First-principles data

Crystal & Space group & Theory & Theoretical E$_{g}$ [eV] & measured \\
\hline
Ag$_{2}$LiSbSeS$_{3}$ & Pc & hybrid DFT (HSE06) & 1.71 & - \\
Gd$_{3}$O$_{3}$N & I4$_{1}$32 & hybrid DFT (HSE06) & 3.05 & - \\
Mn$_{5}$NiN$_{5}$ & P4/mmm & DFT (r2SCAN) & 0.00 & - \\
Ga$_{4}$Mg$_{4}$Ba$_{4}$Na$_{3}$KSe$_{16}$ & I-4 & DFT (r2SCAN) & 2.77 & - \\
InBiO$_{3}$ & R3c & DD-RSH-CAM with spin-orbit coupling & 4.50 & - \\
MgGeN2 & Pca21 & hybrid DFT (HSE06) & 4.09 & MgGeN2 (Pna21): band gap 4.28 eV (film, optical transmittance) \\
NbHgHS$_{2}$ & P-6m2 & hybrid DFT (HSE06) & 0.36 & - \\
Ta2V4O9 & P-3c1 & r2SCANh & 2.18 & - \\
WHgS$_{2}$ & P-3m1 & r2SCAN+rVV10 & 0.26 & - \\
Mo$_{2}$O$_{3}$ & Ia-3 & r2SCAN+U & 2.43 & - \\
WMgO$_{4}$ & C2/m & r2SCAN+U & 4.87 & WMgO4 (wolframite, P2/c): band gap 4.06 eV (direct, optical absorption) \\
GeSi$_{5}$ & I-4m2 & QSGW & 1.41 & - \\